Simulation summary

DFT-r2SCAN gives BaSiTeSe2 (Pnma, #62) a volume of 30.0 Å³/atom. DFT-r2SCAN gives Ga3Ni12Co (Im-3m, #229) a volume of 11.0 Å³/atom. r2SCAN+rVV10 gives In5SbAs2P2 (C2) a volume of 28.2 Å³/atom. DFT-r2SCAN gives Ga3Al2O10As (R-3, #148) a volume of 10.1 Å³/atom. DFT-r2SCAN gives Ti2Sc4C5 (C2/m, #12) a volume of 13.2 Å³/atom. r2SCAN+rVV10 predicts that In3Au7Pd8 (Cmmm, #65) has a volume of 16.4 Å³/atom. r2SCAN+U gives Na2Ni2Mo3O12 (P212121) a volume of 13.3 Å³/atom. r2SCANh gives Ga2Mg3Te4O18 (P321, #150) a volume of 10.8 Å³/atom. DFT-r2SCAN gives Cu2Mg11Zn15Te27 (R3m) a volume of 29.9 Å³/atom. r2SCAN+U predicts that Sr6MgFe2WO14 (P4) has a volume of 12.9 Å³/atom. DFT-r2SCAN gives Al2MnAs3 (R3m, #160) a volume of 21.7 Å³/atom. In experiments on CaGeO3 (Pnma), the volume is 10.32 Å³/atom (diffraction). DFT-r2SCAN predicts that orthorhombic CaGeO3 perovskite has a volume of 10.4 Å³/atom. DFT-r2SCAN predicts that Ir4Re (I4/m, #87) has a volume of 14.3 Å³/atom. HSEsol predicts that Sr20O8(AsO3)5(AsO4)3 (P1) has a volume of 16.8 Å³/atom. r2SCAN+rVV10 gives BiSc (P63/mmc, #194) a volume of 27.3 Å³/atom. DFT-r2SCAN gives WHfBaKO6 (F-43m, #216) a volume of 13.4 Å³/atom.